Computed values

lead tin telluride Pb5SnTe6 [C2/m], +1.5% biaxial strain in the (100) plane; DFT-HSE06; min. optical phonon freq. at Γ (imag. as negative): -35.54 cm⁻¹
In2GaAlP3Sb [Cm], +1% biaxial strain in the (001) plane; DFT-r2SCAN; min. optical phonon freq. at Γ (imag. as negative): 62.97 cm⁻¹
IrCu2Al intermetallic [F-43m]; vdW-DF3-opt1; min. optical phonon freq. at Γ (imag. as negative): 143.0 cm⁻¹
Al4PAs2Sb [R3m], +2% uniaxial strain along [0001]; DFT-r2SCAN; min. optical phonon freq. at Γ (imag. as negative): 53.79 cm⁻¹; directionally averaged lattice thermal conductivity κL at 300 K: 35.16 W/(m·K); lattice thermal conductivity perpendicular to the c axis at 300 K: 42.50 W/(m·K); average lattice thermal conductivity of the isotopically pure crystal at 300 K: 35.53 W/(m·K)
cubic BaMoO3, -2% uniaxial strain along [111]; DFT-PBEsol; min. optical phonon freq. at Γ (imag. as negative): 135.7 cm⁻¹
NbRu2Al [Fm-3m], -0.8% uniaxial strain along [001]; DFT-r2SCAN; min. optical phonon freq. at Γ (imag. as negative): 206.1 cm⁻¹
S [P3221]; PET-OMat-S+D3(BJ) (machine-learned potential) (remark: doubtful: it relaxed to a cell whose proportions differ from the given one's by over 8%); min. optical phonon freq. at Γ (imag. as negative): 35.59 cm⁻¹
CaMn2P2 [P-3m1]; SevenNet-l3i5 (machine-learned potential); min. optical phonon freq. at Γ (imag. as negative): 134.7 cm⁻¹
rubidium silver indium chloride Rb2AgInCl6 [Fm-3m], on the lattice of Rb2AgGaCl6; DFT-PBEsol; min. optical phonon freq. at Γ (imag. as negative): -58.07 cm⁻¹; extraordinary minus ordinary refractive index: 0.000
niobium disilicide [Cmcm]; HSEsol; min. optical phonon freq. at Γ (imag. as negative): 111.8 cm⁻¹
Mg3Ga intermetallic [I4/mmm]; DFT-PBEsol; min. optical phonon freq. at Γ (imag. as negative): 122.3 cm⁻¹
KTaO3 [Cmmm]; DFT-r2SCAN; min. optical phonon freq. at Γ (imag. as negative): 40.98 cm⁻¹; directionally averaged lattice thermal conductivity κL at 300 K: 6.899 W/(m·K); average lattice thermal conductivity of the isotopically pure crystal at 300 K: 6.918 W/(m·K); vs experiment: KTaO3 (Pm-3m): thermal conductivity = 13.1 W/(m K) (300 K)
Zr4Si2CN [P-3m1], -1.5% biaxial strain in the (0001) plane; DFT-HSE06; min. optical phonon freq. at Γ (imag. as negative): 88.41 cm⁻¹
Cd3Hg2S4Te [Imm2], at 2 GPa; Stillinger-Weber (force field); min. optical phonon freq. at Γ (imag. as negative): 44.55 cm⁻¹
In2Te5 [I4/m], -3% biaxial strain in the (001) plane; DFT-r2SCAN; min. optical phonon freq. at Γ (imag. as negative): 44.74 cm⁻¹; orientationally averaged electronic relative permittivity εr,∞: 12.74; long-wavelength refractive index n∞ averaged over polarisation directions: 3.570
MgH4O2Cl2 [C2/m]; r2SCAN+D3(BJ); min. optical phonon freq. at Γ (imag. as negative): 36.00 cm⁻¹; orientationally averaged electronic relative permittivity εr,∞: 2.514; long-wavelength refractive index n∞ averaged over polarisation directions: 1.586